Calculated properties

According to DFT (PBEsol), Cs3BiSbBr9 in P3m1 has a volume per atom of 37.4 Å³ per atom. As measured, MoN (P63mc) has a volume of 10.01 Å³/atom (diffraction). At the PET-MAD-S 1.6 (machine-learned potential) level, NiAs-type MoN in P63/mmc shows a volume per atom of 10.0 Å³ per atom. According to DFT (r2SCAN), MoNiP$_{2}$ in P6$_{3}$/mmc has a volume per atom of 13.4 Å³ per atom. According to rev-vdW-DF2, WMo3Se2Te6 in Cm has a volume per atom of 24.3 Å³ per atom. According to PET-OMat-S (machine-learned potential), pyrochlore yttrium hafnate (-1% uniaxial strain along [110]) has a volume per atom of 13.1 Å³ per atom. At the DFT (PBE) level, Mo$_{5}$TaN$_{6}$ in P3m1 shows a volume per atom of 12.2 Å³ per atom. According to DFT (PBEsol), ordered SrHf$_{0.5}$Zr$_{0.5}$O$_{3}$ in P4/mcc has a volume per atom of 13.6 Å³ per atom. According to DFT-LDA, SnHfSi$_{2}$O$_{8}$ in I$\bar{4}$m2 (-1.5% biaxial strain in the (001) plane) has a volume per atom of 10.3 Å³ per atom. At the SCAN level, L12 Ni$_{3}$Ge shows a volume per atom of 10.9 Å³ per atom. According to DFT (PBEsol), In2Au3Sb5 in R3m (remark: doubtful) has a volume per atom of 30.7 Å³ per atom. Experiment gives K2S (Fm-3m) a volume of 33.65 Å³/atom (diffraction). At the DFT-LDA level, K$_{2}$S (potassium sulfide) in Fm$\bar{3}$m shows a volume per atom of 31.1 Å³ per atom. According to PET-OMat-S (machine-learned potential), Ni$_{2}$PtFe in Pmmm has a volume per atom of 12.4 Å³ per atom.